Calculated properties

YNi4B in P6/mmm; GGA-PBEsol; density of states within about 0.4 eV of the Fermi energy 0.558 states/eV per atom
B20 manganese monosilicide; GGA-PBE; density of states within about 0.4 eV of the Fermi energy 0.740 states/eV per atom; spin polarization near E_F -26.53 %; max. atomic spin moment m_s 0.996 μB; vs measured: ordered moment 0.4 μB (B20, for Mn, approximate, low-temperature helical phase)
Ta2Pt2S6TeSe, two-dimensional (2D) nanosheet; DFT-LDA; density of states within about 0.4 eV of the Fermi energy 0.428 states/eV per atom
double perovskite Ba2CaIrO6, strontium on the barium site (Sr_Ba), substitution level 1/6; DFT-LDA (remark: doubtful); density of states within about 0.4 eV of the Fermi energy 0.626 states/eV per atom
molybdenum mononitride in P63/mmc; AM05; density of states within about 0.4 eV of the Fermi energy 0.423 states/eV per atom
Zr2NbSiN2 in Cm; DFT-LDA; density of states within about 0.4 eV of the Fermi energy 0.439 states/eV per atom
Pd4Se5S3 in R3; GGA-PBEsol (remark: doubtful: the average over energy may be far from the value at the Fermi level itself, and can even change the other way); density of states within about 0.4 eV of the Fermi energy 0.545 states/eV per atom
Mn3SeTe2 in P-3m1; DFT-LDA; density of states within about 0.4 eV of the Fermi energy 0.862 states/eV per atom; spin polarization near E_F -44.43 %; max. atomic spin moment m_s 3.775 μB
orthorhombic platinum silicide, arsenic on the silicon site (As_Si), substitution level 1/16; r²SCAN; density of states within about 0.4 eV of the Fermi energy 0.251 states/eV per atom
TiMo3S8 in P-6m2, niobium on the molybdenum site (Nb_Mo) (site 2 of 2), 16.7% Nb substitution; r2SCAN+rVV10; density of states within about 0.4 eV of the Fermi energy 0.221 states/eV per atom
ThZn4 in I4/mmm, neutral carbon interstitial defect (C_i), 25-atom simulation cell, -1.5% equibiaxial strain parallel to (001); r²SCAN; density of states within about 0.4 eV of the Fermi energy 0.438 states/eV per atom
MoRu2Co in P4/mmm, titanium on the molybdenum site (Ti_Mo), 25% Ti substitution; AM05; density of states within about 0.4 eV of the Fermi energy 0.939 states/eV per atom
L12 AgPt3 in Pm-3m; GGA-PBEsol; density of states within about 0.4 eV of the Fermi energy 0.870 states/eV per atom; Drude plasma energy ħω_p averaged over directions 6.609 eV; direction-averaged ρλ 6.689 10⁻¹⁶ Ω m²; alloy formation energy referenced to the Fm-3m phases of platinum and silver 27.64 meV per atom
MgYAg in P31m, neutral vacant magnesium site (Va_Mg), 27 atoms per supercell; r2SCAN+D3(BJ)-ATM; density of states within about 0.4 eV of the Fermi energy 0.808 states/eV per atom
rock salt zirconium nitride; DFT-LDA; density of states within about 0.4 eV of the Fermi energy 0.334 states/eV per atom; isotropic shear modulus μ (Hill approximation) 167.2 GPa; E_Hill 419.1 GPa; c11 628.9 GPa; c12 110.1 GPa; c44 123.7 GPa; vs measured: shear modulus 160 GPa, Young's modulus 510 GPa (fcc), C11 471 GPa (rock salt), C12 88 GPa (295 K, neutron scattering), C44 138 GPa (rock salt)
CoNiSi4 in P4/mmm, neutral vacant nickel site (Va_Ni), 24-atom simulation cell, -2% equibiaxial strain parallel to (001); RPBE; density of states within about 0.4 eV of the Fermi energy 0.241 states/eV per atom
TaW2MoN4 in Amm2, carbon on the nitrogen site (C_N) (next to 2 Ta and 4 W), 25% C substitution; WC; density of states within about 0.4 eV of the Fermi energy 0.369 states/eV per atom
SbNbTe4 in P2/m, rhenium on the niobium site (Re_Nb), substitution level 1/4; GGA-PBE; density of states within about 0.4 eV of the Fermi energy 0.500 states/eV per atom
MnP-type nickel germanide, iron on the nickel site (Fe_Ni), 6.25% Fe substitution; DFT-LDA; density of states within about 0.4 eV of the Fermi energy 0.339 states/eV per atom
ZrTiN in Cmmm, neutral vacant nitrogen site (Va_N) (next to 4 Ti and 2 Zr), 24 atoms per supercell; GGA-PBEsol; density of states within about 0.4 eV of the Fermi energy 0.659 states/eV per atom
Mo3ReS8 in Pmm2, As substituting for S (site 3 of 4), 3.12% As; DFT-LDA (remark: doubtful: the average over energy may be far from the value at the Fermi level itself, and can even change the other way); density of states within about 0.4 eV of the Fermi energy 0.250 states/eV per atom
TaWMo in I4mm; r²SCAN; density of states within about 0.4 eV of the Fermi energy 0.415 states/eV per atom
Nb3VC2N2 in P-6m2, bismuth on the niobium site (Bi_Nb) (next to 3 C and 2 N), 16.7% Bi substitution; GGA-PBE; density of states within about 0.4 eV of the Fermi energy 0.497 states/eV per atom; spin polarization near E_F 1.94 %
Co9Pd5 in P3m1, Fe substituting for Co (site 4 of 9), 11.1% Fe; DFT-LDA; density of states within about 0.4 eV of the Fermi energy 1.166 states/eV per atom; spin polarization near E_F -49.66 %; total magnetization of the cell 17.6 μB; max. atomic spin moment m_s 2.506 μB